{"compound": "orthorhombic SiSe2", "space_group": "Ibam", "system": "+1% biaxial strain in the (100) plane", "measured": "SiSe2 (Ibam): a = 5.76, b = 6.03, c = 9.76 Å (diffraction, on the paper's own axes); unstrained SiSe2 (Ibam): density 3.65 g/cm³", "method": "r2SCAN+D3(BJ)", "lattice constant a [Å]": 5.907, "lattice constant b [Å]": 9.768, "lattice constant c [Å]": 5.897, "density [g/cm³]": 3.631, "mean distance to the nearest neighbour [Å]": 2.284, "shortest distance from Si to its first shell of neighbours [Å]": 2.284}
{"compound": "fluorite CaF2", "system": "+2% biaxial strain in the (001) plane", "measured": "unstrained CaF2 (fluorite, Fm-3m): highest zone-centre phonon 320 cm⁻¹ (Raman spectroscopy)", "method": "PBE", "remark": "without LO-TO splitting", "highest zone-center phonon [cm⁻¹]": 311}